First-principles data

According to hybrid DFT (HSE06), Pb₆S₃SeTe₂ (space group C2/m) (+5.4% [010]/[100] shear strain) has a calculated bandgap energy of 0.74 eV.

According to DFT (r2SCAN), Nb₃Co₂Cu (space group P3̄m1) has a lattice parameter along the a axis of 4.292 Å, a lattice parameter c of 5.341 Å, a calculated density of 8.965 g/cm3, an average nearest-neighbor distance ⟨dNN⟩ of 2.551 Å, a shortest center-to-vertex distance in the Cu coordination polyhedron of 2.671 Å and a d_max from Cu to its first coordination shell of 2.878 Å.

At the DFT (r2SCAN) level, Ta₂Si (space group P3̄m1) (biaxially strained by -2% in the (101̄0) plane) shows a N(E) within ~0.2 eV of EF of 0.366 states/eV per atom, an average vF of 5.191 10⁵ m/s, a strain energy of 6.733 meV atom⁻¹ and an average in-plane normal stress (+ tensile, − compressive) of -3.227 GPa.

According to DFT (r2SCAN), NaLuPo₂ (space group R3̄m) (+2.4% [112̄0] uniaxial strain, lateral dimensions fixed) has an average nearest-neighbor distance ⟨dNN⟩ of 3.169 Å, a shortest center-to-vertex distance in the Lu coordination polyhedron of 3.124 Å and a d_max from Lu to its first coordination shell of 3.152 Å.

According to r²SCAN+D3(BJ), ordered HfSnSe₁.₅S₂.₅ (space group Cm) has an enthalpy of formation of -1.15 eV per atom.

According to MACE-MPA-0 (machine-learned potential), Eu₂Pd₃ (space group Immm) has an average volume per atom of 23.2 A^3/atom.

According to PBEsol+DMFT, PdCuSbO (space group P4/nmm) (on the lattice of PdCuAsO) has a highest long-lived on-site d-electron moment in the paramagnetic (PM) phase of 0.182 Bohr magnetons, a largest unscreened (instantaneous) d-shell local moment of 0.790 Bohr magnetons and a m*/m_band of 1.304.

At the PET-MAD-S 1.6 (machine-learned potential) level, In₂Ga₂NSb₃ (space group P3m1) shows an average volume per atom of 26.6 A^3/atom.

At the DFT (r2SCAN) level, BaCaPBr (space group R-3m) shows a me* of 0.72 m_0.

At the DFT (PBEsol) level, Ag2GeSe2Te (space group Imm2) shows a lowest zone-center optical phonon frequency (negative if imaginary) of 23.39 1/cm.

According to DFT (r2SCAN), SiTe2 (space group I-42d) (+1.6% uniaxial strain along [001], other dimensions held) has a strain energy of 0.725 meV atom⁻¹ and a tension-positive uniaxial stress of 0.432 GPa.

According to r²SCAN+SOC, Ta₃C₂ (space group P3̄m1) has an average volume per atom of 12.8 A^3/atom.

According to DFT (r2SCAN), Sc₄SbS₄ (space group I4/m) has an enthalpy of formation of -1.92 eV per atom.

According to DFT (PBEsol), Ru₅Ag₃ (space group Amm2) (remark: without LO-TO splitting) has a maximum zone-center phonon frequency (no LO-TO splitting) of 242 1/cm.

At the PBEsol+DMFT level, Ni₂PtMn (space group P4/mmm) (using the Ni₂PtPd cell parameters) shows a highest long-lived on-site d-electron moment in the paramagnetic (PM) phase of 3.778 Bohr magnetons and a largest unscreened (instantaneous) d-shell local moment of 3.901 Bohr magnetons.

According to revM11, CsRbZnTe (space group F-43m) has a calculated bandgap energy of 6.60 eV.

At the LAK level, FeIn (space group P6/mmm) shows a magnetic moment per atom of 1.25 μB/atom.

According to BEEF-vdW, Hf3VC4 (space group I4/mmm) has a N(E) within ~0.2 eV of EF of 0.369 states/eV per atom.

At the hybrid DFT (HSE06) level, Al₄Se₃S₂ (space group C2/m) shows a N(E) within ~0.2 eV of EF of 0.193 states/eV per atom.

According to AM05, SrFeOsO₆ (space group P312) (remark: doubtful) has a maximum phonon frequency at Γ (simulation cell) of 695.6 1/cm, a max. atomic spin moment ms of 1.272 Bohr magnetons and a formation energy referenced to the P3̄1m phases of SrOs₂O₆ and SrFe₂O₆ of -76.64 meV atom⁻¹.

Measurements on unstrained ZnTe (F-43m) find a volume of 28.08 Å³/atom (diffraction). At the bond-order (force field) level, ZnTe (space group F-43m) (-1.5% biaxial strain in the (001) plane) shows an average volume per atom of 27.1 A^3/atom.

At the DFT (r2SCAN) level, HfTi₂N₂ (space group Immm) (at p = 10 GPa) shows a lattice parameter along the a axis of 3.071 Å, a b-axis length of 4.061 Å, a lattice parameter c of 9.444 Å, a calculated density of 8.521 g/cm3, an average nearest-neighbor distance ⟨dNN⟩ of 2.070 Å and a shortest center-to-vertex distance in the Ti coordination polyhedron of 2.039 Å.

According to PBEsol+SOC, MnFe₂ZnN (space group P4/mmm) (ε_biax = +2% in the (110) plane, all other strains zero) has a N(E) within ~0.2 eV of EF of 1.000 states/eV per atom, a max. atomic spin moment ms of 3.040 Bohr magnetons and a maximum absolute m_orb over all atomic sites of 0.072 Bohr magnetons.

At the DFT (r2SCAN) level, Ti₅Ga (space group Cmmm) (uniaxial [001] strain of +2%) shows a N(E) within ~0.2 eV of EF of 1.218 states/eV per atom.